1. GeS2 (space group Ibam, No. 72): rVV10 theoretical band gap 1.4 eV [experiment: GeS2 (amorphous): optical gap = 3.15 eV]
2. Pb2SnTiO6 (space group P4mm, No. 99), -1.5% (001) biaxial strain: DFT-PBE theoretical band gap 1.9 eV
3. HfSi2O6 (space group C222, No. 21): SCAN theoretical band gap 5.5 eV
4. Ca3VO4 (space group Pm-3m, No. 221): RPBE+U theoretical band gap 3.0 eV
5. TaNbP2 (space group P4/mmm, No. 123): DFT-PBE theoretical band gap 0.0 eV
6. ZnGeN2 (space group R3m, No. 160), -0.8% (0001) biaxial strain: DFT-PBE theoretical band gap 0.0 eV [experiment: ZnGeN2 (Pna21): band gap = 3.4 eV (vapor-liquid-solid grown, photoluminescence)]
7. ZnNi2O4 (space group I41/a, No. 88): DFT-r2SCAN theoretical band gap 0.0 eV
8. HfSnO4 (space group P-421m, No. 113): PBE0 theoretical band gap 4.8 eV
9. Sc2YAl2N5 (space group C2/m, No. 12): mBJ theoretical band gap 1.6 eV
10. 2H-WSSe: HSE06@PBE theoretical band gap 1.2 eV [experiment: WSSe (P3m1): optical gap = 1.9 eV (film, 1 layer, 0 K, photoluminescence)]
11. Mg3Cu3Sb4 (space group P-43m, No. 215): DFT (LDA) theoretical band gap 0.0 eV
12. MgCd2HgTe4 (space group Cm), +1.2% uniaxial strain along [001]: HSE06+D3(BJ) theoretical band gap 1.5 eV